{"formula": "Mg3CdSe4", "sg": "P-43m", "xc": "r2SCAN+rVV10", "energy of formation [eV/atom]": -1.27}
{"formula": "calcite-type indium borate", "xc": "r2SCAN", "energy of formation [eV/atom]": -2.29}
{"formula": "LiGdZn2Ge2", "sg": "P63/mmc, hexagonal", "case": "(0001) surface plane", "xc": "r2SCAN", "surface energy [J/m2]": 0.64}
{"formula": "M'-YTaO4", "sg": "P2/c", "case": "Ce on Ta's site", "xc": "r2SCAN, against HSE06's band edges", "defect's donor level, below the conduction-band bottom [eV]": 5.05, "defect's acceptor level, above the valence-band top [eV]": 1.22, "defect's deepest level, from the nearer band edge [eV]": 1.22, "peak of the defect's emission [eV]": 3.94, "defect's classical barrier to capture [eV]": 7.48}
{"formula": "BiInS", "sg": "C2/m, monoclinic", "xc": "vdW-DF3-opt2", "density [g/cm³]": 6.71, "energy above competing phases [meV/atom]": 52}
{"formula": "Zn8MoTe7O32", "sg": "C2", "case": "(10-1) surface", "xc": "r2SCAN", "surface energy [J/m2]": 0.97}
{"formula": "Zr3Zn", "sg": "I4/mmm, tetragonal", "case": "(100) surface plane", "xc": "r2SCAN", "surface energy [J/m2]": 1.65}
{"formula": "orthorhombic SZO", "sg": "Pnma, orthorhombic", "case": "(010) surface plane", "xc": "band alignment (HSE06, as a correction to r2SCAN+rVV10)", "remark": "from the mean of two faces 1.6 eV apart; about 1.6 eV more on a face of like energy", "limiting barrier from silicon by HSE06 [eV]": 0.37, "barrier for holes from silicon by HSE06 at the most stable face [eV]": 0.37}
{"formula": "Zr3Ge", "sg": "P42/n", "case": "(110) surface", "xc": "r2SCAN", "surface energy [J/m2]": 1.71}
{"formula": "RuPt8Ga7Sn8", "sg": "F-43m", "xc": "PBEsol", "energy of formation [eV/atom]": -0.45}
{"formula": "MnCoAl2", "sg": "I4/mmm", "xc": "r2SCAN", "mean surface energy of the equilibrium shape [J/m²]": 1.804, "flatness of the equilibrium shape": 1.02, "elongation of the equilibrium shape": 1, "sphericity of the equilibrium shape": 0.93, "formation energy of a 5 nm particle [eV per atom]": -0.169}
{"formula": "Tl2NpF6", "sg": "Cmcm, orthorhombic", "xc": "r2SCAN", "volume [Å³/atom]": 17.4}
{"formula": "Cu3Au-type HfIr3", "case": "(111) surface plane", "xc": "r2SCAN", "adsorption energy of H2O by r2SCAN [eV]": -0.95, "adsorption energy of NH3 by r2SCAN [eV]": -1.23, "adsorption energy of H2O less that of NH3 by r2SCAN [eV]": 0.273}
{"formula": "YBiTe3", "sg": "R3m, rhombohedral", "xc": "HSE06", "calculated least direct gap [eV]": 1.45, "calculated band gap with spin-orbit coupling [eV]": 0.17}
{"formula": "Mn2In2O7", "sg": "Fd-3m", "xc": "r2SCAN+U", "energy of formation [eV/atom]": -1.91}
{"formula": "TlAlSe2", "sg": "I4/mcm, tetragonal", "xc": "r2SCAN", "net moment [μB/atom]": 0.00}
{"formula": "Rb3InS3", "sg": "C2/m, monoclinic", "xc": "HSE06", "calculated band gap [eV]": 3.35}
{"formula": "Zn2TeS", "sg": "Cm, monoclinic", "xc": "r2SCAN", "density [g/cm³]": 5.08, "energy above competing phases [meV/atom]": 50, "cohesive energy [eV/atom]": 2.77}
{"formula": "Sb(BF4)F4", "sg": "Cmcm, orthorhombic", "xc": "G0W0 from r2SCAN", "calculated band gap by G0W0 [eV]": 10.07}
{"formula": "Re3Se4Br", "sg": "P21/c, monoclinic", "case": "gap: G0W0, wavelength: 589, thickness: 500", "xc": "r2SCAN+rVV10 with independent particles and G0W0's gap", "spread of the onset of absorption between polarisations [eV]": 0.04, "absorption coefficient at 589 nm [per μm]": 0.00, "limiting solar efficiency of a film 500 nm thick [%]": 14.6, "electronic permittivity by independent particles": 9.09}
{"formula": "VZn6", "sg": "R-3, rhombohedral", "xc": "r2SCAN+rVV10", "density [g/cm³]": 7.41, "energy above competing phases [meV/atom]": 94, "cohesive energy [eV/atom]": 2.11, "states at Fermi level [per eV per atom]": 0.27}
{"formula": "V3N2", "sg": "R-3c, rhombohedral", "case": "neutral Vac_{N}, N-rich growth conditions", "xc": "r2SCAN", "defect formation energy [eV]": 2.56}
{"formula": "Pd2Si", "sg": "P-62m", "xc": "PBEsol", "shear modulus [GPa]": 56, "Young's modulus [GPa]": 155}
{"formula": "BABF", "sg": "P-62c, hexagonal", "xc": "HSE06", "calculated least direct gap [eV]": 8.40, "calculated band gap with spin-orbit coupling [eV]": 8.29, "observed": "optical gap = 7.52 eV (UV absorption edge)"}